C10H14Cd2Cl4CuN4O8 (P-1): theory against experiment

Volume
- calculated, BEEF-vdW: 13.38 Å³/atom
- calculated, DFT (r2SCAN): 12.47 Å³/atom
- calculated, DFT (PBEsol): 12.28 Å³/atom
- calculated, PBEsol+U: 12.07 Å³/atom
- calculated, PET-OMat-S (machine-learned potential): 13.2 Å³/atom
- calculated, hybrid DFT (HSE06): 13.09 Å³/atom
- calculated, r²SCAN+rVV10: 11.87 Å³/atom
- lab: 12.39 Å³/atom (190 K, diffraction)